DFT results

With DFT-PBEsol, we obtain for Zn2SSe (P3m1) (-3.6% biaxial strain in the (0001) plane, other dimensions held) an average electron effective mass of 0.15 mₑ.
Experimentally, In (I4/mmm) has a volume of 26.14 Å³/atom (diffraction). Calculations on In (Im-3m) with DFT-r2SCAN yield a volume of 26 Å^3/atom.
With DFT-PBEsol, we obtain for trigonal ordered CdS0.75Se0.25 (P3m1) a volumetric mass density of 5.059 g/cm3, an average nearest-neighbor distance of 2.539 angstrom, a unit cell dimension a of 4.171 angstrom, a c-axis lattice parameter of 13.61 angstrom and an avg. NN distance at the Cd site (4 neighbors) of 2.554 angstrom.
Calculations on In2GaAlSe6 (P-6m2) with DFT-PBEsol yield a ΔEf of -0.5 eV/atom.
When unstrained Fe3O4 (Fd-3m) is measured, the ordered moment is 4 μB (powder, for Fe, 298 K, A (tetrahedral) site, room temperature uncertain). Calculations on inverse spinel triiron tetraoxide (under biaxial strain of +2.4% in the (001) plane, other dimensions fixed) with DFT-PBE (remark: not the ground state) yield a largest local magnetic moment (spin contribution) of 3.942 μ_B, a strain energy per atom of 10.34 meV per atom and a mean biaxial stress (tension positive) of 7.029 GPa.
Calculations on monoclinic ordered Ta0.5Nb0.5B (Cc) with DFT-PBE (remark: doubtful: it includes the strain energy of another functional's geometry) yield a ΔEf of -0.8 eV/atom.
With optB88-vdW, we obtain for Hf3S5Se (P3m1) a directionally averaged hole effective mass (harmonic mean) of 0.321 mₑ.
With DFT-PBEsol, we obtain for AuAlZr2O6 (Pmm2) a volume of 14 Å^3/atom.
With DFT-PBEsol, we obtain for MgCu3O4 (P3m1) a lowest zone-center optical phonon frequency (negative if imaginary) of 51.23 cm-1.
Calculations on trigonal ordered In0.5Ga0.5CuO2 (P-3m1) with MACE-MPA-0 (machine-learned potential) (remark: without LO-TO splitting) yield a highest-frequency Γ mode without LO–TO splitting of 658 cm-1.
Calculations on YAuAl (F-43m) with DFT-PBEsol yield a DOS within ~0.2 eV of EF of 1.476 states/eV per atom and an average band velocity magnitude at EF of 2.001 10⁵ m/s.
With r2SCAN+D3(BJ)-ATM, we obtain for tetragonal ordered KTa0.5Nb0.5O3 (P4/mmm) (remark: doubtful) a directionally averaged hole effective mass (harmonic mean) of 1.467 mₑ.
Calculations on tetragonal BiZnK (P4/nmm) with SevenNet-0 (machine-learned potential) yield a stiffness matrix element C44 of 6.69 GPa, a νH of 0.322, a polycrystalline longitudinal elastic wave velocity vl of 2.342 km s⁻¹, a transverse sound velocity vt of the polycrystalline aggregate of 1.199 km s⁻¹ and a Debye temperature (elastic) of 125.3 K.
With r2SCAN+rVV10, we obtain for TaVO5 (Pm) (at 3 GPa) a calculated smallest valence-to-conduction band gap at the same k-point of 1.622 eV.
With DFT (LDA), we obtain for In3PSb2 (I4/mmm) (at 3 GPa) a DOS within ~0.2 eV of EF of 0.531 states/eV per atom.
Calculations on orthorhombic Ti3LiO4 (Cmmm) (at 10 gigapascals) with DFT-PBE yield a DOS within ~0.2 eV of EF of 0.425 states/eV per atom.